DFT results

Compound	Symmetry	System	Functional	Remark	Result	observed
Ni2PdS4	Cmmm	at 3 GPa	optB86b-vdW	-	near-Fermi-level density of states (DOS, window half-width ≈ 0.2 eV) 0.547 states/eV per atom	-
BaSrLuBiO6	F-43m	-	DFT-PBEsol	-	mean atomic volume 15 Å3/atom	-
Ga2SeS	R3m	-0.5% axial strain in the [1-100] direction	SevenNet-l3i5+D3(BJ) (machine-learned potential)	-	mean atomic volume 23 Å3/atom	-
Ga2AlTe3	C2/m	-2.4% uniaxial strain along [010]	PET-OMat-S+D3(BJ) (machine-learned potential)	without LO-TO splitting	highest optical phonon frequency at Γ 375 cm^-1	-
titanium(IV) selenide (TiSe2)	P6_3mc	-	optB88-vdW	-	calculated E_gap 0.0 eV	TiSe2 (1T, normal state (1x1x1), P-3m1): band gap 0.08 eV (300 K, ARPES)
Ga2CO	R-3m	-	r2SCAN+rVV10	-	E_f -0.5 eV/atom	-
Ga3P2As	I-4m2	(001) plane strained biaxially by -2%	DFT-PBEsol	-	mean atomic volume 20 Å3/atom	-
Sc4Zn3CdSn4	Imm2	-	r2SCAN+D3(BJ)	-	E_f -0.5 eV/atom	-
NaTlZnS2	C2/m	-	DFT (r2SCAN)	without LO-TO splitting	highest optical phonon frequency at Γ 279 cm^-1	-
Ti2HfC	P6_3/mmc	-	r2SCAN+SOC	-	E_f -0.5 eV/atom	-
KPN2	Fd-3m	-	rVV10	-	mean atomic volume 13 Å3/atom	-
B2 NiMn	Pm-3m	-	DFT (r2SCAN)	-	mean atomic volume 12 Å3/atom	volume 13.23 Å³/atom (diffraction)
chalcopyrite silver indium ditelluride	-	(100) plane strained biaxially by -0.8%	DFT-PBEsol	-	mean atomic volume 33 Å3/atom	unstrained AgInTe2 (I-42d): volume 33.02 Å³/atom (diffraction)
titanium monosulphide (TiS)	P-6m2	+0.75% shear, axes [1-100] and [0001]	DFT-PBEsol	-	near-Fermi-level density of states (DOS, window half-width ≈ 0.2 eV) 0.189 states/eV per atom; average electron speed at the Fermi level 2.223 10⁵ m/s; E_strain 0.401 meV per atom; shearing stress (τ) 1.201 GPa	-
HfZr3N4	Pmmm	-	hybrid DFT (HSE06)	-	calculated E_gap 0.0 eV	-
Cd2Si2P3As	C2	-	DFT-PBEsol	-	orientationally averaged effective hole mass (harmonic average) 0.223 m_e; polycrystalline shear modulus in the Voigt-Reuss-Hill approximation 38.19 GPa; Young's modulus (Voigt–Reuss–Hill average) 98.59 GPa; maximum phonon frequency at Γ (simulation cell) 472.9 cm^-1; Poisson's ratio (Hill) 0.291; vL (polycrystal) 5.473 km s⁻¹	-